First-principles data

When Zn$_{12}$TiHf$_{3}$ in P4/mmm is calculated with DFT-r2SCAN, the bandgap calculated with spin–orbit coupling (SOC) is 0.00 eV. We ran DFT-r2SCAN on Bi$_{2}$FeSc$_{6}$ in P-62m and found that its bandgap calculated with spin–orbit coupling (SOC) is 0.00 eV. We ran DFT-HSE06 on Pd$_{2}$BaSb$_{2}$ in P2$_{1}$/m and found that its bandgap calculated with spin–orbit coupling (SOC) is 0.00 eV. We ran DFT-r2SCAN on Pt$_{3}$Sr$_{2}$ in Cmce and found that its bandgap calculated with spin–orbit coupling (SOC) is 0.00 eV. We ran r2SCAN+rVV10 on ScY$_{3}$Te$_{4}$ in Cmmm and found that its bandgap calculated with spin–orbit coupling (SOC) is 0.00 eV. We ran DFT-r2SCAN on Al$_{5}$Co$_{2}$Ta in I4/mmm and found that its bandgap calculated with spin–orbit coupling (SOC) is 0.00 eV. When AlPd$_{9}$Ta$_{2}$ in P4/mmm is calculated with DFT-r2SCAN, the bandgap calculated with spin–orbit coupling (SOC) is 0.00 eV. We ran DFT-r2SCAN on Au$_{3}$SrGe$_{2}$ in C2/m and found that its bandgap calculated with spin–orbit coupling (SOC) is 0.00 eV. We ran DFT-r2SCAN on BiIn$_{2}$Sc$_{5}$ in I4/mcm and found that its bandgap calculated with spin–orbit coupling (SOC) is 0.00 eV. When SnIn$_{2}$Ba$_{8}$ in Immm is calculated with DFT-r2SCAN, the bandgap calculated with spin–orbit coupling (SOC) is 0.00 eV. When ZnPtTi in Cmcm is calculated with DFT-r2SCAN, the bandgap calculated with spin–orbit coupling (SOC) is 0.00 eV. When CoTe2 in Pa-3 is calculated with DFT-r2SCAN, the bandgap calculated with spin–orbit coupling (SOC) is 0.00 eV. Experiment gives CoTe2 (Pnnm) a band gap of 0 eV (a metal, no gap). When Zr3Ir2Zn in Pmma is calculated with DFT-r2SCAN, the bandgap calculated with spin–orbit coupling (SOC) is 0.00 eV. When SnCu$_{2}$SiTe$_{4}$ in Fmm2 is calculated with r2SCAN+rVV10, the bandgap calculated with spin–orbit coupling (SOC) is 0.00 eV. We ran DFT-r2SCAN on AlCuPtPd in F-43m and found that its bandgap calculated with spin–orbit coupling (SOC) is 0.00 eV. When GaY$_{4}$Te$_{3}$ in P2/c is calculated with DFT-HSE06, the bandgap calculated with spin–orbit coupling (SOC) is 0.00 eV. When IrFeNb$_{6}$ in Pm-3 is calculated with DFT-r2SCAN, the bandgap calculated with spin–orbit coupling (SOC) is 0.00 eV. When Fe4Pd15Sb in P4/mmm is calculated with DFT-r2SCAN, the bandgap calculated with spin–orbit coupling (SOC) is 0.00 eV. We ran DFT-r2SCAN on TaNi7 in P-6m2 and found that its bandgap calculated with spin–orbit coupling (SOC) is 0.00 eV. We ran DFT-HSE06 on RhHfAs in Pnma and found that its bandgap calculated with spin–orbit coupling (SOC) is 0.00 eV. We ran DFT-HSE06 on Pd$_{2}$Ni$_{2}$ZrHf$_{2}$Sb$_{4}$ in Pm and found that its bandgap calculated with spin–orbit coupling (SOC) is 0.00 eV. We ran DFT-r2SCAN on Zn$_{4}$AuCu$_{5}$ in P4/mmm and found that its bandgap calculated with spin–orbit coupling (SOC) is 0.00 eV. When TiZr$_{4}$Pb$_{5}$O$_{15}$ in P1 is calculated with DFT-HSE06, the bandgap calculated with spin–orbit coupling (SOC) is 3.69 eV. When Y$_{6}$SiTe$_{3}$Se$_{2}$ in C2/m is calculated with DFT-HSE06, the bandgap calculated with spin–orbit coupling (SOC) is 0.00 eV.